DFT results

crystal & symmetry & case & observed & method & cell volume per atom [Å³/atom] \\
\hline
tetragonal AgCuAl$_{2}$Se$_{4}$ & I$\bar{4}$2m & - & - & PBEsol & 22.7 \\
orthorhombic LiGaSeS & I2$_{1}$2$_{1}$2$_{1}$ & under biaxial strain of -0.75% in the (001) plane & - & HSEsol & 20.9 \\
monoclinic Ti$_{2}$Mo$_{2}$N$_{3}$ & C2/m & - & - & SOGGA & 10.5 \\
orthorhombic AuZn & Pnma & - & AuZn (Pm-3m): volume 16.23 Å³/atom (diffraction) & PBEsol & 16.2 \\
gamma′-Ni3Al & Pm-3m & - & - & r²SCAN & 11.0 \\
A15 Nb$_{3}$Au & - & under biaxial strain of +3% in the (111) plane & unstrained Nb3Au (Pm-3n): volume 17.66 Å³/atom (diffraction) & r²SCAN & 18.1 \\
hexagonal ScCo$_{3}$B$_{2}$ & P6/mmm & +3% strain applied along the [11$\bar{2}$0] axis & unstrained ScCo3B2 (P6/mmm): volume 10.27 Å³/atom (diffraction) & LDA & 9.8 \\
rhombohedral ordered W$_{0.5}$Mo$_{0.5}$O$_{2}$ & R3m & - & - & vdW-DF-C09 & 11.1 \\
tetragonal YC2 & I4/mmm & -2% biaxial strain in the (001) plane & unstrained YC2 (I4/mmm): volume 13.95 Å³/atom (diffraction) & SOGGA & 12.8 \\
IrPt2Pd & P4/mmm & - & - & r²SCAN & 14.9 \\
orthorhombic Zr$_{3}$CoAu$_{5}$Al$_{3}$ & Imm2 & - & - & PBEsol & 17.0 \\
orthorhombic YScIn$_{2}$N$_{4}$ & Pmm2 & - & - & r²SCAN & 12.9 \\